DFT results

crystal, symmetry, system, theory, V/N [Å3/atom], experiment
A-type Gd2O3, -, -2% uniaxial deformation along [11-20], rigid-ion Morse (force field), 15.0, "unstrained Gd2O3 (Ia-3): volume 15.80 Å³/atom (293 K, diffraction)"
orthorhombic W2TeO9, "Cmmm, orthorhombic", under 5 GPa pressure, PBE, 14.8, -
Sr2TiTaO6, P4/mmm, -, PBEsol, 12.5, -
rhombohedral cobalt nickel silicide Co3NiSi8, "R-3m, rhombohedral", (0001) in-plane biaxial strain of -3%, LDA, 11.8, -
hexagonal niobium carbide NbC, "P6_3/mmc, hexagonal", -, r2SCAN, 11.5, NbC (Fm-3m): volume 11.16 Å³/atom (diffraction)
MgNi4S6, R-3, -1% uniaxial strain along [0001], PBEsol, 14.2, -
trigonal Fe2Pd3Ge4O14, "P321, trigonal", -, PBE+U, 12.3, -
Al2TaNbO8, Cm, +1.5% biaxial strain in the (001) plane, WC, 12.1, -
tetragonal Nb2BiGe2Sb, "P4mm, tetragonal", (100) in-plane biaxial strain of +1.6%, PET-MAD-S 1.6 (machine-learned potential), 20.2, -
NiBrI, R3m, +4.5% biaxial strain in the (0001) plane, rev-vdW-DF2, 27.0, -
W3CrO12, Cm, at 5 GPa, r2SCAN, 13.3, -
hexagonal Li-Pt-Pb compound Li6PtPb2, "P-62m, hexagonal", -, PBEsol, 18.0, -
monoclinic hafnium titanium molybdenum nitride Hf3Ti2MoN6, "Pm, monoclinic", (010) in-plane biaxial strain of -0.8%, PBEsol, 10.3, -
monoclinic V2K2O3F2, "C2/m, monoclinic", -, PBE+U, 18.8, -
trigonal ordered Sn0.5Ge0.5Se2, "P-3m1, trigonal", +2.4% uniaxial deformation along [0001], r²SCAN+D3(BJ), 25.1, -
monoclinic barium lanthanum niobium oxide Ba2LaNbO6, "C2/m, monoclinic", (100) in-plane biaxial strain of -1%, PET-OMAD-S+D3(BJ) (machine-learned potential), 15.5, unstrained Ba2LaNbO6 (C2/m): volume 16.10 Å³/atom (diffraction)